Neutral V_{Te} (site 3 of 3) in Nb2W2Se5Te3 in P3m1 (36-site supercell, all Δμ = 0 relative to the elemental phases) was studied in DFT (LDA) (remark: doubtful: it includes the strain energy of another functional's geometry), where its E_form equals 3.15 eV.

Within DFT (PBE), the (101) surface of LaFe2P2 in I4/mmm (3.6 Å film) (remark: doubtful) is found to have a density of states within about 0.2 eV of the Fermi energy of 1.758 states/eV per atom.

Within DFT (r2SCAN), Sb_{Te} in ordered Cd0.5Hg0.5Te in P-4m2 (site fraction 1/16) is found to have a calculated largest energy gap near the Fermi level of 0.233 eV and a calculated HOMO-LUMO gap of 0.000 eV.

Within PBE+D3(BJ), a two-dimensional crystal of In2GaSe3 in P1 (1-layer) is found to have a cleaving energy of 0.30 J/m^2.

a LiPt(11-20) slab in P-6m2 (8.3 Å thick layer) was studied in RPBE (remark: doubtful: it includes the strain energy of another functional's geometry), where its surface energy per unit area equals 1.29 J/m^2.

a HfSnO4(100) slab in C2/m (5.3 Å thick layer) was studied in DFT (PBE), where its calculated lowest direct band-gap energy E_dir equals 1.692 eV.

ordered In0.125Ga0.375Al0.5 in Pm was studied in DFT (r2SCAN), where its E_f equals 0.14 eV/atom.

Within DFT (PBEsol), neutral C_{Si} (next to 1 C) in Si3CSn2 in P3m1 (24-atom supercell) is found to have a maximum change in position of a host atom of 0.337 angstrom.

Within DFT (PBE), Sn_{Al} (site 4 of 4) in MgZnAl4O8 in P1 (site fraction 1/8) is found to have a substitution energy of 4.62 eV.

Bi_{Se} (site 1 of 4) in WMoSe2Te2 in P3m1 (site fraction 1/16) was studied in rVV10, where its substitution energy equals 2.17 eV.

Within DFT (PBEsol), an ordered Sc0.5In0.5N(110) slab in P4/mmm (9.1 Å thick layer) is found to have a VBM depth below vacuum of 3.87 eV.

Within DFT (PBE), Ag2Cu2Al in R3m (remark: doubtful: it includes the strain energy of another functional's geometry) is found to have an E_f of 0.04 eV/atom.

Within DFT (PBEsol), BaSr2TiMoO8 in R3m (remark: doubtful) is found to have a me* of 3.44 m_0.

alpha-PbO2-type germanium dioxide was studied in PBE+D3, where its calculated largest energy gap near the Fermi level equals 1.652 eV and its calculated HOMO-LUMO gap equals 1.652 eV. In the lab, GeO2 (amorphous) shows an optical gap of 5.63 eV.

Within PET-OMat-S (machine-learned potential), NbMoCr2N2 in P4mm is found to have a VRH shear modulus G of 138.1 GPa, a Young's modulus (Voigt–Reuss–Hill average) of 357.8 GPa, a second-order elastic constant C11 of 468.7 GPa, a second-order elastic constant C12 of 308.8 GPa, a second-order elastic constant C13 of 143.7 GPa and a second-order elastic constant C33 of 505.9 GPa.

Within DFT (PBEsol), the (110) surface of MgZnO2 in P4/mmm (8.5 Å film) is found to have a calculated lowest direct band-gap energy E_dir of 2.687 eV. Experimentally, MgZnO2 (alloy, P63mc) has a band gap of 4.5 eV (film).

Cl_{Te} (site 2 of 2) in In4Te3 (tetraindium tritelluride) in R-3m (with 16.7% chlorine) was studied in DFT (PBE), where its density of states within about 0.4 eV of the Fermi energy equals 0.357 states/eV per atom.

Within DFT (r2SCAN), a (100) surface slab of HfTi2 (~7 Å thick ({111} of the parent cubic lattice), outermost Ti replaced by Ta) is found to have a density of states within about 0.2 eV of the Fermi energy of 1.382 states/eV per atom.

Sr2Mg3InAg2 in I4mm was studied in DFT (PBEsol), where its E_f equals -0.14 eV/atom.

Within DFT (PBEsol), the (100) surface of orthorhombic MgGeN2 in Pna21 (11.0 Å film) is found to have a surface energy per unit area of 1.75 J/m^2.

N_{O} (site 3 of 3) in WO3 (tungsten trioxide) in P21/c (with 4.17% nitrogen) was studied in DFT (PBEsol) (remark: doubtful), where its cell parameter a equals 5.369 angstrom, its b equals 5.365 angstrom, its unit-cell parameter c equals 7.687 angstrom and its change in average atomic volume equals 1.194 %.

Within PW91, a neutral O vacancy in CsOs2O6 in I41/amd (36-atom cell, from the pure elements) (remark: doubtful: it includes the strain energy of another functional's geometry) is found to have an E_form of 2.88 eV.

a vacancy-ordered double perovskite cesium tellurium chloride(111) slab (12.5 Å thick layer) was studied in DFT (PBE), where its conduction band minimum below the vacuum level equals 3.34 eV.

Within optB88-vdW, HfZrS2Te2 in Pm is found to have a volume of 27.1 Å³/atom.